DFT results

Al4 Nb1 Ru5 (P4/mmm); revTPSS; energy of formation: -0.59 eV per atom
L12-ordered Au3Cu, -2% (110) biaxial strain; HSE06; volume: 16.1 Å³ per atom [lab value: unstrained Au3Cu (Pm-3m): volume 15.76 Å³/atom (diffraction)]